Calculated properties

Ba4Sr15O19 (P-1, #2) by r2SCAN meta-GGA -> average volume per atom 18.0 Å³ per atom
HfNI (P4/nmm) by r2SCAN+D4 -> average volume per atom 22.1 Å³ per atom
Ti2Mo5S13 (R3) by DFT-LDA -> average volume per atom 16.6 Å³ per atom
ZrFe2Si2 (I4/mmm) by r2SCAN meta-GGA -> average volume per atom 14.3 Å³ per atom
MgNi3B (Pm-3m, #221) by r2SCAN meta-GGA -> average volume per atom 11.2 Å³ per atom
CaNiN (P42/mmc, #131) by r2SCAN+rVV10 -> average volume per atom 14.4 Å³ per atom; vs experimental value: volume = 14.98 Å³/atom (diffraction)
CuAlTe2 (Pna21, #33) by r2SCAN meta-GGA -> average volume per atom 27.4 Å³ per atom
NbNi3 (Pmmn, #59) by r2SCAN meta-GGA -> average volume per atom 12.0 Å³ per atom; vs experimental value: volume = 12.32 Å³/atom (diffraction)
TlBiO2(NO3)2 (I212121, #24) by r2SCAN+rVV10 -> average volume per atom 11.8 Å³ per atom
AcRhSi (P213, #198) by r2SCAN meta-GGA -> average volume per atom 23.1 Å³ per atom
SmNiGe (I41md) by r2SCAN meta-GGA -> average volume per atom 19.5 Å³ per atom
Li2Si2O5 (Ccc2, #37) by r2SCAN meta-GGA -> average volume per atom 11.3 Å³ per atom; vs experimental value: volume = 11.23 Å³/atom (293 K, diffraction)
K2PdP2 (I41/amd, #141) by r2SCAN+rVV10 -> average volume per atom 26.0 Å³ per atom; vs experimental value: K2PdP2 (Cmcm): volume = 26.05 Å³/atom (diffraction)
LuBiO4 (Cmmm, #65) by r2SCAN+rVV10 -> average volume per atom 13.8 Å³ per atom
NaSbCl2F4 (P-1, #2) by r2SCAN+rVV10 -> average volume per atom 19.9 Å³ per atom
BeInF3 (Pnma) by r2SCAN+rVV10 -> average volume per atom 14.5 Å³ per atom